Simulation summary

Task: estimate the PBEsol result for Nb2YB6 (P6/mmm).
Answer: enthalpy of formation -0.77 eV atom⁻¹

Task: estimate the EAM (force field) result for AlCuNiZr (P63mc) (remark: without LO-TO splitting).
Answer: maximum zone-center phonon frequency (no LO-TO splitting) 303 cm⁻¹

Q: What does HSE06 give for PdBaO3 (P6322)?
A: The enthalpy of formation is -1.48 eV atom⁻¹.

Task: estimate the MACE-MPA-0 (machine-learned potential) result for Zn3CdMgSe5 (Imm2).
Answer: modulus of rigidity (Hill average) 20.14 GPa, Young's modulus (Voigt–Reuss–Hill average) 53.25 GPa, ν_VRH 0.322, polycrystalline longitudinal elastic wave velocity v_l 4.032 km s⁻¹, shear sound speed (polycrystalline) 2.067 km s⁻¹ and Debye temperature from elastic constants 233.8 K

Q: What does LDA give for rutile-type ZrO2 (P42/mnm)?
A: The calculated band gap is 3.49 eV.
Measurements on ZrO2 (phase not stated) find a band gap of 5.8 eV (gate oxide).

Q: What does r2SCAN+D3(BJ) give for SnZrMg4O8 (P2/m)?
A: The calculated band gap is 4.37 eV.

Q: What does r2SCAN give for HfZrW2Ge2 (I4mm) (remark: without LO-TO splitting)?
A: The maximum zone-center phonon frequency (no LO-TO splitting) is 256 cm⁻¹.

Task: estimate the r2SCAN result for SnCd2O4 (Pbam) (+2.4% shear strain between [001] and [010]).
Answer: frequency of the lowest Γ-point optical mode (negative values denote imaginary frequencies) 76.63 cm⁻¹

Task: estimate the optB88-vdW result for SnCdO3 (R3c).
Answer: atomic volume 12.8 Å3/atom

Task: estimate the PBEsol result for beta-Si3N4 (P63/m).
Answer: frequency of the lowest Γ-point optical mode (negative values denote imaginary frequencies) 173.9 cm⁻¹, direction-averaged lattice contribution to the thermal conductivity at 300 K 155.9 W/(m K), κ_L perpendicular to c at 300 K 105.6 W/(m K), c-axis κ_lat at 300 K 256.5 W/(m K) and average lattice thermal conductivity of the isotopically pure crystal at 300 K 162.7 W/(m K)
In the lab, it shows a thermal conductivity of 20 W/(m K) (ceramic, 300 to 1260 K, hot-pressed, mean over range), a thermal conductivity of 69 W/(m K) (in the basal plane, 300 K) and a thermal conductivity of 180 W/(m K) (β, along c, from thermal diffusivity).

Q: What does PBEsol give for La4PSbBi2 (P2/m)?
A: The calculated band gap is 0.00 eV.

Task: estimate the SevenNet-0 (machine-learned potential) result for In4AsN3 (Pm-3m).
Answer: maximum phonon frequency at Γ (simulation cell) 291.9 cm⁻¹

Task: estimate the TASK result for AgIn2SbS2 (I-4m2).
Answer: electron band mass 0.08 m₀

Task: estimate the HISS result for TiCu2Al (Fm-3m) (-3% uniaxial strain along [110]).
Answer: density of states within about 0.2 eV of the Fermi energy 0.314 states/eV per atom, average Fermi velocity 6.589 10⁵ m/s, total energy per atom referenced to zero strain 6.538 meV atom⁻¹ and tension-positive uniaxial stress -4.969 GPa

Q: What does HSE12s give for ScYC (P2/m)?
A: The density of states within about 0.4 eV of the Fermi energy is 0.500 states/eV per atom and the enthalpy of mixing ΔH_mix from the R-3m end members Y2C and Sc2C is 27.39 meV atom⁻¹.

Task: estimate the r2SCAN+SOC result for Ru2YGeAs (I4mm).
Answer: atomic volume 17.5 Å3/atom

Task: estimate the r2SCAN result for SrAgAl6 (P4/mmm).
Answer: basal-plane ρ_e-ph at 300 K 15.30 μΩ-cm, ρ_ph(300 K) along c 27.26 μΩ-cm, electron-phonon coupling strength λ 0.366 and mean free path l_e of conduction electrons at 300 K 11.35 nm

Q: What does r2SCAN give for MoTiSi2 (Pmm2)?
A: The atomic volume is 14.5 Å3/atom.

Task: estimate the r2SCAN result for GaAu3Ca2 (Cm).
Answer: a-axis lattice constant 10.64 Å, unit-cell edge length b 4.557 Å, unit-cell edge length c 7.199 Å, density ρ 9.409 g/cm3, avg. NN distance r_NN 2.765 Å and angle between the a and c axes of the conventional cell 131.5 °

Task: estimate the PBEsol result for GaAu2Mn (Fm-3m) (on the lattice of MnCu2Ga) (remark: without LO-TO splitting).
Answer: maximum zone-center phonon frequency (no LO-TO splitting) 282 cm⁻¹

Task: estimate the SevenNet-0 (machine-learned potential) result for ThNF (R-3m) (+2.25% biaxial strain in the (0001) plane).
Answer: atomic volume 16.2 Å3/atom

Task: estimate the HSE06 result for Pt4Ti (I4/m).
Answer: density of states within about 0.4 eV of the Fermi energy 0.823 states/eV per atom, modulus of rigidity (Hill average) 81.09 GPa, Young's modulus (Voigt–Reuss–Hill average) 220.0 GPa, elastic stiffness coefficient c11 363.8 GPa, elastic stiffness coefficient c12 185.6 GPa and elastic stiffness coefficient c13 218.8 GPa

Q: What does HSE06 give for TiAgCuFr2S4 (C222)?
A: The calculated direct band gap is 3.208 eV.

Q: What does HSE06 give for Bi2CaO6 (P-31m) (+0.5% biaxial strain in the (0001) plane)?
A: The atomic volume is 14.8 Å3/atom.

Task: estimate the PBEsol result for Hg6S3SeTe2 (C2/m) (on the lattice of Pb6S3SeTe2).
Answer: avg. NN distance r_NN 2.695 Å and avg. NN distance at the Hg site (6 neighbors) 3.042 Å

Task: estimate the HSE06 result for ordered Mg0.25Cd0.75Te (P-4m2).
Answer: atomic volume 34.9 Å3/atom

Q: What does r2SCAN give for SnMnCu2TeSe3 (Cm)?
A: The enthalpy of formation is -0.43 eV atom⁻¹.

Task: estimate the r2SCAN result for AuAg2RbS2 (C2/m) (-0.8% biaxial strain in the (010) plane).
Answer: frequency of the lowest Γ-point optical mode (negative values denote imaginary frequencies) 49.11 cm⁻¹, mean high-frequency relative permittivity 4.970 and zero-frequency electronic refractive index (directional average) 2.229

Q: What does PBEsol+SOC give for CuSrLiF6 (P312)?
A: The net magnetization is 0.22 Bohr magnetons per atom.

Task: estimate the PBEsol result for PtSiGe (Pmn21).
Answer: density of states within about 0.2 eV of the Fermi energy 0.363 states/eV per atom

Task: estimate the PBEsol+SOC result for Al3Co8C (P422) (on the lattice of W8Al3C).
Answer: net magnetization 0.93 Bohr magnetons per atom

Q: What does r2SCAN give for SrCuO2 (Cmcm) (at 2.5 GPa)?
A: The a-axis lattice constant is 3.536 Å, the unit-cell edge length b is 16.08 Å, the unit-cell edge length c is 3.906 Å, the density ρ is 5.478 g/cm3, the avg. NN distance r_NN is 2.028 Å and the smallest first-neighbour distance of strontium is 2.465 Å.
In experiments on SrCuO2 (Cmcm) at ambient pressure, the density is 5.32 g/cm³ (single crystal, X-ray density). In experiments on SrCuO2 (orthorhombic zigzag-chain, Cmcm), a = 3.577, b = 16.342, c = 3.918 Å (single crystal, Cmcm setting, on the paper's own axes).